Computed values

At the MACE-MPA-0 (machine-learned potential) level, Zn4MgS5 (space group I-4m2, #119) shows a softest optical mode frequency at q = 0 (negative if unstable) of 61.37 1/cm. According to PBEsol, lithium orthoantimonate (Li3SbO4) (space group I4/mmm, #139) has a calculated band-gap energy of 1.9 eV. At the r2SCAN level, cubic aluminum nitride (space group F-43m, #216) (-2% biaxial strain in the (111) plane) shows an E_strain of 14.25 meV/atom and a mean in-plane stress σ∥ (positive = tensile) of -11.32 GPa. According to PBE, L10 NiPt (space group P4/mmm) (spins alternating (100) planes) has a density of states within about 0.4 eV of the Fermi energy of 1.746 states/eV per atom and a maximum site-projected spin moment of 0.001 μ_B. Experiment gives Ni0.5Pt0.5 (alloy, Fm-3m) an ordered moment of 0.28 μB (for Ni, magnetic diffuse neutron scattering).